crystal & space group & case & method & remark & result & lab value \\
\hline
NaEuHf2F11 & I4/m & - & PBE+U & - & formation energy -4.02 eV per atom & - \\
VMnB₄ & Pmmm, No. 47 & - & PET-OMat-S (machine-learned potential) & - & shear modulus (Hill average) 198.8 GPa; Young's modulus (Hill average) 481.4 GPa; highest zone-centre vibration of the computed cell 933.2 cm⁻¹ & - \\
HfTi₃O₈ & Cmmm, No. 65 & -0.5% biaxial strain in the (001) plane & GGA-PBEsol & - & energy relative to the unstrained cell 0.765 meV/atom; mean in-plane stress, positive in tension -1.893 GPa & - \\
Ti2NbN3 & Immm & -1% biaxial strain in the (100) plane & GGA-PBE & - & lattice constant a 3.059 Å; lattice constant b 4.269 Å; lattice constant c 9.078 Å; density 6.462 g/cm³; strain normal to the (100) plane 0.706 % & - \\
Sb5Al3P4As4 & P1 & - & GGA-PBEsol & - & shear modulus (Hill average) 15.20 GPa; Young's modulus (Hill average) 36.94 GPa; Poisson's ratio (Hill average) 0.215; longitudinal speed of sound in a polycrystal 2.969 km/s; transverse speed of sound in a polycrystal 1.789 km/s; elastic Debye temperature 203.3 K & - \\
Cd₂MnSeTe₂ & Imm2, No. 44 & - & r²SCAN & - & calculated band gap 0.87 eV & - \\
InS (indium monosulfide) & - & isolated sheet & GGA-PBEsol & - & electron affinity 4.57 eV & - \\
alpha-gallium oxide & R-3c, No. 167 & -1% uniaxial strain along [0001] & r²SCAN & - & volume 9.7 Å³ per atom & unstrained Ga2O3 (C2/m): volume 10.44 Å³/atom (273 K, diffraction) \\
B₆P (boron subphosphide) & R-3m, No. 166 & at 1.5 GPa & PET-OMat-S (machine-learned potential) & without LO-TO splitting & highest zone-center phonon frequency 1044 cm⁻¹ & - \\
WZ indium phosphide & - & -2% biaxial strain in the (0001) plane & WC & - & volume 24.8 Å³ per atom & unstrained InP (F-43m): volume 25.41 Å³/atom (diffraction) \\
In₃BN₄ & P3m1, No. 156 & - & LDA & without LO-TO splitting & highest zone-center phonon frequency 1177 cm⁻¹ & - \\
MnFeNi₆ & P4/mmm, No. 123 & -3.6% biaxial strain in the (001) plane & LDA & - & net magnetic moment 1.11 μB per atom & - \\
KRbPt₂O₃ & R-3m, No. 166 & - & CHGNet 0.3.0 (machine-learned potential) & - & volume 30.0 Å³ per atom & - \\
Cd₃Hg₂Te₅ & R3m, No. 160 & -2% biaxial strain in the (100) plane & Stillinger-Weber (force field) & - & energy relative to the unstrained cell 6.436 meV/atom; mean in-plane stress, positive in tension -1.547 GPa & - \\
PbFeO₂ & P4/mmm, No. 123 & - & HSEsol & - & net magnetic moment 0.97 μB per atom & - \\
LiHgB₂C₂ & P-3m1, No. 164 & - & PBE+D3(BJ) & - & lattice constant a 2.754 Å; lattice constant c 9.345 Å; density 6.847 g/cm³; mean distance to the nearest neighbour 1.907 Å; shortest distance from Hg to its first shell of neighbours 2.754 Å; longest distance from Hg to its first shell of neighbours 2.754 Å & - \\